compound & symmetry & case & experiment & method & remark & result \\
\hline
HfZrN2 & P4/mmm & - & - & r2SCAN & doubtful & mean Fermi velocity ⟨v$_{F}$⟩ 10.48 10⁵ m/s \\
InGaO3 & R32 & -1% biaxial strain in the (0001) plane & - & PBEsol & - & CBM effective mass 0.18 m_e \\
SnGeO$_{3}$ & Amm2, No. 38 & - & - & LDA & - & hole effective mass m$_{h}$* harmonically averaged over directions 1.450 m_e \\
OsSe2 & Pa-3 & - & volume 17.52 Å³/atom (diffraction) & LAK & - & average volume per atom 18 Å³/atom \\
ordered AlSe$_{0.75}$S$_{0.25}$ & P3m1, No. 156 & - & - & r2SCAN+D4 & - & hole effective mass m$_{h}$* harmonically averaged over directions 0.577 m_e \\
In3GaAl2As6 & P3m1 & - & - & PET-OMAD-S (machine-learned potential) & - & formation energy from the elements -0.3 eV/atom \\
ZnMn2Se4 & Fd-3m & - & - & PBEsol & - & average volume per atom 20 Å³/atom \\
ZrSnO$_{4}$ & Pnc2, No. 30 & on the lattice of TiSnO4 & - & r2SCAN & - & CBM effective mass 0.61 m_e \\
GaTe & - & 2D sheet, +1.5% biaxial strain in its plane & - & LDA & - & ΔE vs. the undeformed cell 3.709 meV per atom; avg. in-plane σ$_{2D}$ (tension > 0) 1.157 N/m \\
cubic BaZrO$_{3}$ & - & +0.8% uniaxial strain along [111] & unstrained BaZrO3 (Pm-3m): electronic permittivity 4 & PBEsol & - & average high-frequency dielectric constant 4.918 \\
Cu$_{3}$Sc$_{2}$AlO$_{6}$ & C2/m, No. 12 & - & - & PBE & - & formation energy from the elements -2.3 eV/atom \\
AlSc3N4 & Pmmm & - & - & HSE06 & - & theoretical bandgap 1.3 eV \\
ordered Zn$_{0.25}$Cd$_{0.75}$Te & P$\bar{4}$3m, No. 215 & -1.2% uniaxial strain along [110] & - & LDA & - & lowest optical phonon frequency at Γ (imaginary shown as negative) 36.87 1/cm \\
h-BN & P63/mmc & -0.8% uniaxial strain along [11-20] & unstrained BN (hexagonal, P63/mmc): band gap 6.4 eV (approximate) & SCAN & - & theoretical bandgap 4.0 eV \\
D022 TiAl$_{3}$ & - & +3% biaxial strain in the (001) plane, other dimensions held & - & MACE-MPA-0 (machine-learned potential) & - & ΔE vs. the undeformed cell 24.43 meV per atom; average in-plane stress (σ$_{xx}$ + σ$_{yy}$)/2 (tensile > 0) 7.656 GPa \\
Li$_{4}$CuNiO$_{4}$ & Aea2, No. 41 & - & - & PBE+U & - & formation energy from the elements -1.6 eV/atom \\